Computed values

Zn3Sb2 in R-3c by PET-OMAD-S (machine-learned potential) -> total energy with respect to the C2/m structure 42.58 meV/atom
FePdAs in P4/nmm, No. 129, lattice fixed to that of FePdP by PBEsol+DMFT -> maximum PM-phase persistent d-shell moment 0.887 μB, largest instantaneous d-shell magnetic moment 1.869 μB, quasiparticle mass renormalization 1.970
Pd$_5$Cu$_4$ in I4/mmm, No. 139, (100) in-plane biaxial strain of +1% by r2SCAN+SOC -> calculated energy band gap 0.00 eV
monoclinic AlNbO$_4$, +4.5% shear, axes [100] and [010] by DFT (r2SCAN) -> strain energy E$_s$ 4.765 meV/atom, σ$_{shear}$ 2.895 GPa
Ti3InN in Pm-3m, -0.8% uniaxial strain along [001] by DFT-PBEsol -> calculated energy band gap 0.00 eV
PtZn$_2$Ge in P6$_3$/mmc, No. 194 by r2SCAN+rVV10 (remark: doubtful: the k-mesh, or the interpolation on it, may be too coarse) -> electronic density of states near the Fermi level (within about 0.2 eV) 0.168 states/eV per atom
Ti$_2$W$_3$ in R-3m, No. 166 by DFT (r2SCAN) -> electronic density of states near the Fermi level (within about 0.2 eV) 1.071 states/eV per atom
TaPt$_4$Ni$_4$ in I4/mmm, No. 139 by PET-OMat-S (machine-learned potential) -> E$_f$ -0.29 eV per atom
Ni$_3$Pt in P6$_3$/mmc, No. 194 by DFT (r2SCAN) -> average volume per atom 12.0 Å³/atom
Mn$_{23}$C$_6$ in Fm-3m, No. 225, external pressure of 3 GPa by DFT (r2SCAN) (remark: doubtful) -> average volume per atom 9.7 Å³/atom [experiment: Mn23C6 (Fm-3m) at ambient pressure: volume = 10.25 Å³/atom (298 K, diffraction)]
Mg$_2$Ni$_2$Al in Immm, No. 71 by MACE-MPA-0 (machine-learned potential) -> average volume per atom 15.6 Å³/atom
Ca4N2HBr in R-3m by DFT (LDA) -> E$_f$ -1.43 eV per atom
Zr2ReTe6 in C2/m by hybrid DFT (HSE06) -> calculated energy band gap 0.00 eV
S in P3$_2$21, No. 154 by DFT-PBEsol -> calculated direct band gap 2.182 eV
Cs$_2$Ru$_4$As$_3$P in Amm2, No. 38 by SevenNet-l3i5 (machine-learned potential) -> incompressibility 45 GPa
CaNbVO6 in Cm, +4.5% shear strain between [010] and [100] by r2SCAN+rVV10 (remark: doubtful) -> electron effective mass 2.53 m_e
ordered Ta$_{0.625}$Nb$_{0.375}$ in P4/mmm, No. 123, under biaxial strain of +1.5% in the (001) plane, other dimensions fixed by SOGGA -> electronic density of states near the Fermi level (within about 0.2 eV) 1.457 states/eV per atom, average in-plane stress (σ$_{xx}$ + σ$_{yy}$)/2 (tensile > 0) 6.475 GPa
Y$_4$HfZr$_3$O$_{14}$ in R-3m, No. 166, (0001) in-plane biaxial strain of -3% by DFT (r2SCAN) -> calculated direct band gap 3.267 eV
Co$_4$PtFe in Pmm2, No. 25 by SevenNet-0 (machine-learned potential) (remark: without LO-TO splitting) -> highest phonon wavenumber at q = 0 (without LO–TO splitting) 247 cm^-1
NaLi$_2$AcP$_2$ in P-3m1, No. 164 by DFT-PBEsol (remark: doubtful) -> static dielectric constant ε$_0$ 24.6
MgZnSSe in Pm, No. 6, (001) in-plane biaxial strain of -1.6% by GW (G₀W₀@r2SCAN) -> calculated energy band gap 3.60 eV
Os$_2$Co$_3$Ge in P-3m1, No. 164 by DFT (LDA) -> magnetization M 0.06 μB per atom
Ni$_2$CoCuIn$_2$ in P3m1, No. 156, (0001) in-plane biaxial strain of +1.5% by SevenNet-l3i5 (machine-learned potential) -> average volume per atom 14.4 Å³/atom
HgZnSn2Sb4 in C2 by vdW-DF-cx -> calculated energy band gap 0.00 eV
SnS$_2$ in R-3m, No. 166, external pressure of 3 GPa by r2SCAN+D3(BJ) -> cell length a 3.621 angstrom, lattice constant c 50.54 angstrom, density 4.761 g cm⁻³, avg. NN distance r$_{NN}$ 2.550 angstrom, shortest S nearest-neighbour distance 2.550 angstrom, maximum distance from S to its first-shell neighbors 2.551 angstrom [experiment: SnS2 (hexagonal, P-3m1) at ambient pressure: density = 4.51 g/cm³; SnS2 (rhombohedral R-3m) at ambient pressure: a = 3.64, c = 53 Å]
InAg$_2$Sb in P4/mmm, No. 123 by AM05 -> electronic density of states near the Fermi level (within about 0.2 eV) 0.460 states/eV per atom, average Fermi velocity 8.775 10⁵ m/s
W$_2$CoNiSi$_2$ in R-3m, No. 166 by PET-OMat-S (machine-learned potential) -> elastic stiffness constant C$_{44}$ 73.66 GPa, polycrystalline Poisson's ratio ν (Hill average) 0.408, longitudinal acoustic velocity (polycrystalline average) 4.814 km s⁻¹, polycrystalline shear wave velocity 1.896 km s⁻¹, θ$_D$^el 260.4 K
C$_2$H$_6$Hg in P2$_1$/c, No. 14 by HSE06+D3(BJ) -> electron effective mass 0.83 m_e
RbZnP in P-6m2, No. 187 by DFT (LDA) -> E$_f$ -0.45 eV per atom
CdZn5Se2Te4 in P3m1 by hybrid DFT (HSE06) -> average volume per atom 28.0 Å³/atom
Cr$_5$Ir in P4/mmm, No. 123 by PBEsol+SOC -> maximum local spin moment 0.408 μB, maximum absolute m$_{orb}$ over all atomic sites 0.014 μB
Ti$_6$SiC$_2$ in P-6, No. 174 by MS-B86bl -> electronic density of states near the Fermi level (within about 0.2 eV) 0.478 states/eV per atom